Task: estimate the MACE-MPA-0 (machine-learned potential) result for Na2MgCd in P63/mmc, No. 194.
Answer: Hill shear modulus 9.86 GPa, isotropic Young's modulus in the Voigt–Reuss–Hill (VRH) scheme 25.29 GPa, C11 34.75 GPa, C12 16.43 GPa, C13 10.57 GPa and C33 31.20 GPa

Task: estimate the GGA-PBEsol result for grattarolaite (Fe3PO7) ((0001) in-plane biaxial strain of -1.5%) (remark: not the ground state).
Answer: relative change in the (0001) interplanar spacing 1.517 %

Task: estimate the GLLB-SC result for cubic AlP ((111) in-plane biaxial strain of -0.8%).
Answer: theoretical band gap 2.74 eV
Experiment gives unstrained AlP (F-43m) a band gap of 2.45 eV (300 K, indirect absorption edge).

Task: estimate the SevenNet-l3i5 (machine-learned potential) result for BiNiO3 in R3c (remark: doubtful: it relaxed to a cell whose proportions differ from the given one's by over 8%).
Answer: K_0 109 GPa

Q: What does mBJ give for YCrO3 in Pnma (remark: not the ground state)?
A: The max. atomic spin moment m_s is 2.731 μB.
In experiments on it, the ordered moment is 3 μB (orthorhombic perovskite, for Cr, neutron diffraction).

Q: What does GGA-PBEsol give for ScInN2 in P4/mmm, No. 123 (ε = +1% along [110], all other strain components zero)?
A: The m_e* is 0.10 mₑ.

Q: What does HSE06@PBE give for Ba3SrTa2O9 in P-3m1, No. 164 ((11-20) in-plane biaxial strain of -2%)?
A: The theoretical direct gap E_g,dir is 5.253 eV.

Task: estimate the PBE+U result for CdZnO2 in P3m1, No. 156.
Answer: average volume per atom 14.3 Å³/atom

Task: estimate the GGA-PBEsol result for Mo2IrCu in Pmm2 (at 8 GPa).
Answer: N(E_F) 0.662 states/eV per atom and average Fermi velocity 4.136 10⁵ m/s

Task: estimate the PET-OMat-S (machine-learned potential) result for BiSc2InN4 in P4/mmm (+1% biaxial strain in the (001) plane).
Answer: average volume per atom 13.6 Å³/atom

Q: What does SevenNet-0 (machine-learned potential) give for Ba2ZrTiO6 in Fm-3m?
A: The E_form is -3.20 eV atom⁻¹.

Task: estimate the PET-OMat-S (machine-learned potential) result for Tl2BiSbTe4 in C2/m, No. 12.
Answer: E_form -0.27 eV atom⁻¹

Task: estimate the GGA-PBE result for NaHgCl2 in P4/mmm, No. 123.
Answer: E_form -1.06 eV atom⁻¹

Task: estimate the GGA-PBEsol result for ZrTi3Si3Ge in Pm (-0.75% biaxial strain in the (010) plane).
Answer: a 5.040 Å, unit-cell parameter b 3.705 Å, c lattice constant 6.590 Å, density ρ 5.286 g cm⁻³, ⟨d_NN⟩ 2.518 Å and shortest Si nearest-neighbour distance 2.404 Å

Q: What does PET-OMAD-S (machine-learned potential) give for In3GaSb4 in P-43m, No. 215?
A: The Hill shear modulus is 21.32 GPa, the isotropic Young's modulus in the Voigt–Reuss–Hill (VRH) scheme is 54.76 GPa, the C11 is 60.98 GPa, the C12 is 32.98 GPa, the C44 is 28.26 GPa and the Poisson's ratio (Voigt–Reuss–Hill average) is 0.284.

Q: What does PET-MAD-S 1.6 (machine-learned potential) give for PbHgTe2 in R-3m, No. 166?
A: The E_form is -0.28 eV atom⁻¹.

Q: What does PBE+D3(BJ) give for CdHgI4 in P-4m2?
A: The lowest optical-branch frequency at the BZ center (negative for an imaginary mode) is 16.73 cm^-1, the average high-frequency dielectric constant is 5.349 and the orientationally averaged refractive index in the long-wavelength limit is 2.313.

Q: What does SCAN give for BaMgAs in I4/mmm?
A: The density of electronic states g(E) within roughly 0.2 eV on either side of the Fermi level is 0.537 states/eV per atom.

Task: estimate the HSE result for Rb4HCl3 in Imma (remark: doubtful: it includes the strain energy of another functional's geometry).
Answer: ΔE relative to the P4/mmm configuration -1.674 meV per atom

Task: estimate the GGA-PBEsol result for Al2GeSiO7 in Cm, No. 8.
Answer: m_e* 0.45 mₑ

Q: What does r²SCAN give for half-Heusler TiCoSb in F-43m (at 4 GPa)?
A: The average volume per atom is 16.3 Å³/atom.

Task: estimate the GGA-PBEsol result for TiRuO4 in P21/c, No. 14 (pressurized to 2.5 GPa).
Answer: density of electronic states g(E) within roughly 0.4 eV on either side of the Fermi level 0.644 states/eV per atom, spin polarisation in the vicinity of the Fermi level -12.11 % and max. atomic spin moment m_s 0.308 μB

Task: estimate the HSE06@PBE result for β-InSe.
Answer: theoretical band gap 0.98 eV
In the lab, it shows a band gap of 1.28 eV.

Q: What does PBEsol+D3(BJ) give for Cs2HgCl4 in P21, No. 4 (remark: doubtful: it relaxed to a cell whose proportions differ from the given one's by over 8%)?
A: The m_e* is 0.52 mₑ.